DFT results

| Crystal | Symmetry | Case | Functional | Remark | Result | observed |
|---|---|---|---|---|---|---|
| (1 0 0)-oriented monoclinic GaInO₃ surface | C2/m | 12.7 Å film | r2SCANh | - | calculated energy band gap 3.30 eV | bulk GaInO3 (β-Ga2O3 type, C2/m): band gap 3.3 eV (approximate) |
| ordered Zr₀.₅Ti₀.₅Si | - | (100)-cut slab, about 7 Å thick (on the ordered crystal's own axes), with W for the outermost Ti | HSEsol | - | workfunction 4.06 eV | - |
| TiP-type ZrAs | P63/mmc | neutral As vacancy (site 1 of 2), 32-atom cell | DFT (PBE) | - | average outward displacement of the defect's nearest neighbors -0.021 Å; max. displacement of host atoms 0.091 Å | - |
| Al₂Ga₄P₅Sb | P1 | V_P× center (site 4 of 5), 24-atom cell | DFT (PBEsol) | - | average outward displacement of the defect's nearest neighbors -0.103 Å; max. displacement of host atoms 0.608 Å | - |
| (1 0 0)-oriented AlSb surface | I4̄m2 | 8.2 Å film | r2SCAN meta-GGA | - | calculated energy band gap 0.00 eV | bulk AlSb (zincblende, F-43m): band gap 1.58 eV (300 K) |
| Al₂Cu₃InO₆ | C2/m | - | DFT (PBEsol) | - | VRH shear modulus G 65.41 GPa; polycrystalline Young's modulus (Hill) 173.2 GPa; highest Gamma-point phonon wavenumber of the calculated cell 725.1 cm-1; alloy formation enthalpy from the R3̄m parent compounds CuInO₂ and CuAlO₂ 38.04 meV per atom | - |
| Fe3Co2Ni | Cmmm | (010) surface, 11.7 Å film | DFT (PBE) | - | workfunction 4.70 eV | - |
| KO3Br | R3m | (11-20) surface, 18.1 Å film | DFT (PBE) | - | calculated lowest direct band-gap energy E_dir 4.125 eV | - |
| Al₂LaO₆Y | R32 | Pb_Al center, 1 in 8 | DFT (PBE) | doubtful: it includes the strain energy of another functional's geometry | energy of substitution 8.57 eV | - |
| AlCV₂ MAX phase | - | - | DFT (PBEsol) | - | E_f -0.58 eV/atom | formation enthalpy -188 kJ/mol (give or take 0.037, at 298 K, from a reaction's equilibrium temperature) |
| ordered W₀.₂₅Mo₀.₇₅Se₀.₅Te₁.₅ | - | W_Te× center (site 5 of 6) in a sheet, 24-atom cell, from the pure elements | PET-OMat-S (machine-learned potential) | doubtful: it includes the strain energy of another functional's geometry | ΔEf 3.96 eV | - |
| ordered WS₁.₅Se₀.₅ | - | Se_S× center (site 3 of 3) in a sheet, 36-atom cell | DFT (PBEsol) | doubtful | conduction band minimum below the vacuum level 3.52 eV | - |
| (112̄0)-oriented CGe₂Si₃ surface | P3m1 | 7.2 Å film | DFT-LDA | - | near-Fermi-level density of states (DOS, window half-width ≈ 0.2 eV) 0.220 states/eV per atom | - |
| PdCd3 | Pm-3m | - | WC | - | near-Fermi-level density of states (DOS, window half-width ≈ 0.4 eV) 0.321 states/eV per atom | - |
| TiSiC2 | P3m1 | (11-20) surface, 6.5 Å film | DFT (PBE) | - | conduction band minimum below the vacuum level 3.39 eV | - |
| (112̄0)-oriented ClKO₃ phase II surface | - | 8.6 Å film | DFT (PBEsol) | - | surface energy per unit area 0.13 J m-2 | - |
| (112̄0)-oriented BiLi₂NbO₆ surface | R3̄ | 7.8 Å film | HSE03 | - | calculated lowest direct band-gap energy E_dir 2.220 eV | - |
| ordered NbWS₂.₅Te₀.₅Se | Pm | - | r2SCAN+D3(BJ) | - | alloy formation enthalpy from the Pm parent compounds Nb₂W₂S₅Se₃ and Nb₂W₂S₅Te₃ -1.182 meV per atom | - |
| NaH | Fm-3m | - | DFT (PBE) | - | calculated energy band gap 3.82 eV | - |
| ordered GaSb₀.₇₅P₀.₂₅ | P4̄3m | - | PBE+D3 | - | incompressibility 53 GPa | - |
| Mg2PCl | P-6m2 | (11-20) surface, 9.0 Å film | DFT (PBEsol) | - | conduction band minimum below the vacuum level 3.28 eV | - |
| Ti4C3N | R-3m | neutral N-on-C antisite (site 2 of 2), 32-atom cell, from the pure elements | DFT (PBE) | - | ΔEf -1.86 eV | - |
| (0 0 1)-oriented scheelite-type GeO₄Zr surface | - | 10.5 Å film | BLYP | doubtful: it includes the strain energy of another functional's geometry | surface energy per unit area 0.53 J m-2 | - |
| ordered Cs₀.₇₅Rb₀.₂₅H | Pm3̄m | - | DFT (PBEsol) | - | directionally averaged hole effective mass (harmonic mean) 0.569 m_e; VRH shear modulus G 7.76 GPa; polycrystalline Young's modulus (Hill) 18.75 GPa; highest Gamma-point phonon wavenumber of the calculated cell 523.1 cm-1; alloy formation enthalpy from the Fm3̄m parent compounds RbH and CsH 7.870 meV per atom; Poisson's ratio νH in the Hill approximation 0.208 | - |
| ScNbSi2 | Pmc21 | neutral Si vacancy (next to 4 Nb, 3 Sc and 2 Si), 32-atom cell | r2SCAN meta-GGA | - | near-Fermi-level density of states (DOS, window half-width ≈ 0.4 eV) 0.395 states/eV per atom | - |
| (1 1 0)-oriented rock-salt PbSe surface | - | 17.5 Å film | DFT (PBEsol) | - | E_vac − E_VBM 4.69 eV | - |
| (1 1 0)-oriented H₂Yb surface | Pnma | 7.4 Å film | r2SCAN meta-GGA | doubtful: it includes the strain energy of another functional's geometry | surface energy per unit area 1.01 J m-2 | - |
| (1 1 0)-oriented Pt surface | Fm3̄m | 20.8 Å film | DFT-LDA | - | calculated energy band gap 0.00 eV | bulk Pt (Fm-3m): band gap 0 eV (a metal, no gap) |
| O₆PbSrTi₂ | Pmm2 | V_Ti× center, 30-atom cell | DFT (PBE) | doubtful: the moment doesn't fit the electron count, so bands are partly filled on this k-mesh | calculated widest band gap in the vicinity of the Fermi level 1.321 eV; calculated electronic gap between occupied and empty levels 0.000 eV | Pb0.5Sr0.5TiO3 (alloy): optical gap 3.55 eV (film) |
| Cl₃Mg₂PSn | P4/mmm | Al_Sn center, 1 in 4 | DFT (PBE) | - | unit-cell edge length a 5.416 Å; lattice constant c 5.446 Å; average distance from the dopant site to its 6 nearest neighbors 2.550 Å; lattice volume change on a per-atom basis -3.779 % | - |
| L12 MnNi₃ | Pm3̄m | - | DFT (PBE) | - | cell volume per atom 11.3 A^3/atom | volume 11.60 Å³/atom (diffraction) |
| ordered In₀.₄Ga₀.₄Al₀.₂As | Cm | - | DFT (PBEsol) | - | average distance from As to its 4 nearest neighbors 2.528 Å | - |